compound & space group & system & measured & theory & remark & result \\
\hline
tetragonal AsBi3KRb3Sr4 & I4mm, no. 107 & - & - & rev-vdW-DF2 & doubtful: it includes the strain energy of another functional's geometry & heat of formation -0.73 eV per atom \\
monoclinic Mg2O7Sb2 & C2/m, no. 12 & - & - & SCAN+rVV10 & - & hole effective mass (harmonic mean over directions) 4.195 mₑ \\
Cd3Zn2Te5 & I-4m2 & - & - & PET-MAD-S 1.6 (machine-learned potential) & without LO-TO splitting & highest Γ-point phonon frequency 187 cm⁻¹ \\
BaSrTe2 & R3m & - & - & PET-MAD-S 1.6 (machine-learned potential) & - & heat of formation -2.06 eV per atom \\
cubic GeNiSi & F-43m, no. 216 & - & - & HSE06 & - & calculated band gap 0.00 eV \\
tetragonal Cu2TiZr & P4mm, no. 99 & in the HfZrCu2 lattice & - & MACE-MPA-0 (machine-learned potential) & without LO-TO splitting & highest Γ-point phonon frequency 223 cm⁻¹ \\
monoclinic As4Ge2K3Rb & Cm, no. 8 & - & - & PBEsol & - & cell volume per atom 30.9 Å³ per atom \\
K2WO2F4 & C2/m & - & - & r²SCAN+D3(BJ) & - & static dielectric constant 9.3 \\
rhombohedral MoTe4W & R3m, no. 160 & - & - & TM & - & calculated band gap 0.88 eV \\
CuO & P42/mmc & - & CuO (C2/c): volume = 9.85 Å³/atom (diffraction) & r2SCAN & - & cell volume per atom 10.7 Å³ per atom \\
trigonal C2SiZr & P3m1, no. 156 & (0001) in-plane biaxial strain of +1.2% & - & r²SCAN0 & - & calculated band gap 2.37 eV \\
Na3HF2 & P-3m1 & - & - & MS0 & - & cell volume per atom 12.5 Å³ per atom \\